Computed values

r²SCAN run on orthorhombic Ag₂Zn₂SiO₅ (space group Ibam) finished: volume = 13.1 Å³ per atom
r²SCAN run on orthorhombic TiMo₃Sn₂ (space group Pmm2) finished: volume = 21.5 Å³ per atom
r²SCAN run on Ca3ZrO5 (space group Pnma) finished: volume = 14.6 Å³ per atom
r²SCAN run on Cr2WN3 (space group P63/mmc) finished: volume = 9.4 Å³ per atom
r2SCAN+rVV10 run on ScAg3GaBi3 (space group P3m1) finished: volume = 24.1 Å³ per atom
r²SCAN run on monoclinic CaFeN₂ (space group P2₁/c) finished: volume = 12.9 Å³ per atom
r2SCAN+U run on rhombohedral CrF₃ (space group R3̄c) finished: volume = 12.9 Å³ per atom
r²SCAN run on orthorhombic NaMg₄ (space group Pbcm) finished: volume = 25.6 Å³ per atom
r²SCAN run on monoclinic Cu₂Cd₂O₅ (space group P2/c) finished: volume = 12.2 Å³ per atom
r2SCAN+rVV10 run on triclinic AuTaSbS₅ (space group P1̄) finished: volume = 24.2 Å³ per atom
r²SCAN run on tetragonal GeNbO (space group P4̄2₁m) finished: volume = 14.3 Å³ per atom
r²SCAN run on Ho4Ga2AlSi2 (space group Cm) finished: volume = 21.3 Å³ per atom
r2SCAN+rVV10 run on triclinic Ca₂Bi₂(PO₄)₃Cl (space group P1) finished: volume = 14.2 Å³ per atom
r²SCAN run on rhombohedral Ta₆ReCo₆ (space group R3̄m) finished: volume = 14.0 Å³ per atom
r²SCAN run on monoclinic LuIrO₄ (space group P2₁/c) finished: volume = 11.8 Å³ per atom
r2SCAN+rVV10 run on orthorhombic TlBaF₅ (space group P2₁2₁2₁) finished: volume = 14.5 Å³ per atom
r2SCAN+rVV10 run on orthorhombic Mn₂Rh₂S₅ (space group Pbcn) finished: volume = 17.6 Å³ per atom
r²SCAN run on orthorhombic Ba₂PF (space group Pnma) finished: volume = 31.3 Å³ per atom
PBEsol run on orthorhombic TbMo₂Fe₁₀ (space group Immm) finished: volume = 12.6 Å³ per atom
r²SCAN run on LiMn2CuAs2 (space group P4/nmm) finished: volume = 17.3 Å³ per atom
r²SCAN run on tetragonal Ti₂Mo₃Al₅ (space group I4̄) finished: volume = 15.4 Å³ per atom
r²SCAN run on trigonal Ni₂Pd₃ (space group P3̄m1) finished: volume = 13.6 Å³ per atom
r²SCAN run on tetragonal ZnAl₂Si₂ (space group P4/mmm) finished: volume = 15.4 Å³ per atom
r2SCAN+rVV10 run on MgAgIn3Bi4 (space group P-43m) finished: volume = 33.8 Å³ per atom
r²SCAN run on tetragonal RuTaO₄ (space group I4₁md) finished: volume = 11.2 Å³ per atom
r²SCAN run on Ta3Ni2Ga (space group P-1) finished: volume = 14.6 Å³ per atom
r²SCAN run on GaGeO3 (space group P-31m) finished: volume = 12.4 Å³ per atom
r2SCAN+rVV10 run on tetragonal KFeTe₂ (space group I4̄2d) finished: volume = 34.1 Å³ per atom
r2SCAN+rVV10 run on triclinic Hg₃As₄O₁₂Br₂ (space group P1̄) finished: volume = 15.6 Å³ per atom
r²SCAN run on triclinic NaTi₂Ge₂NOF₁₈ (space group P1̄) finished: volume = 13.9 Å³ per atom
r²SCAN run on tetragonal MoB (space group I4₁/amd) finished: volume = 10.3 Å³ per atom [measured: volume 10.23 Å³/atom (diffraction)]
PBEsol run on cubic WFeSi (space group F4̄3m) finished: volume = 13.8 Å³ per atom